Computed values

PET-OMAD-S (machine-learned potential) gives Sc3InAl2N6 (P-3m1) an energy of formation of -1.4 eV/atom. r²SCAN+D3(BJ) gives Li2Ge2AsP (Pm) a computed band gap of 0.3 eV. r²SCAN predicts that Sr2MgAs2 (Cmc21) has a density of 4.020 g/cm³, a mean distance to the nearest neighbour of 2.847 Å, a lattice constant a of 4.447 Å, a lattice constant b of 16.83 Å, a lattice constant c of 7.716 Å and a mean distance from Sr to its 7 nearest neighbours of 3.286 Å. HSE06 predicts that CsIrS2 (P-3m1) has a computed smallest direct gap of 2.576 eV and a hole mass (harmonic mean over directions) of 0.902 m_e. PBEsol gives Cs2CaCd2S4 (C2/m) (+2.4% uniaxial strain along [100]) (remark: without LO-TO splitting) a top optical phonon of 289 cm-1. PBEsol gives Nb4Ta3Mo2 (P-3m1) a computed band gap of 0.0 eV. PBEsol gives LaY2Al9 (R-3m) a phonon-limited resistivity at 300 K of 34 μΩ cm. LDA gives CrIr (Pmma) a density of states within about 0.2 eV of the Fermi level of 0.877 states/eV per atom and a mean Fermi velocity of 3.856 10⁵ m/s. MS1 gives Mg2YSi2 (I4/mmm) a density of states within about 0.2 eV of the Fermi level of 0.422 states/eV per atom. PET-OMat-S (machine-learned potential) gives Cs2ZnCl4 (I4/mmm) an elastic constant C44 of 4.05 GPa, a Poisson's ratio (Hill average) of 0.298, a longitudinal speed of sound in a polycrystal of 2.580 km/s, a transverse speed of sound in a polycrystal of 1.384 km/s and an elastic Debye temperature of 144.0 K. M06-SX gives Ti2RuRh (Fm-3m) a computed band gap of 0.0 eV. PET-MAD-S 1.6 (machine-learned potential) predicts that MgLaAg2Hg2 (P-3m1) has an elastic constant C44 of 9.28 GPa and a Poisson's ratio (Hill average) of 0.399. r²SCAN+SOC predicts that wolframite-type ScTaO4 (P2/c) (-3% uniaxial strain along [010]) has an energy relative to the unstrained cell of 5.917 meV/atom and a uniaxial stress, positive in tension of -5.419 GPa. PBEsol predicts that PdAuPtSn2 (P3m1) (remark: without LO-TO splitting) has a top optical phonon of 198 cm-1. HSE06 gives gamma''-NbNi3 a volume of 12 Å³/atom. As measured, NbNi3 (I4/mmm) has a volume of 12.14 Å³/atom (diffraction). SevenNet-l3i5 (machine-learned potential) predicts that Sr2CrTaO6 (I4/m) (remark: not the ground state) has a volume of 13 Å³/atom.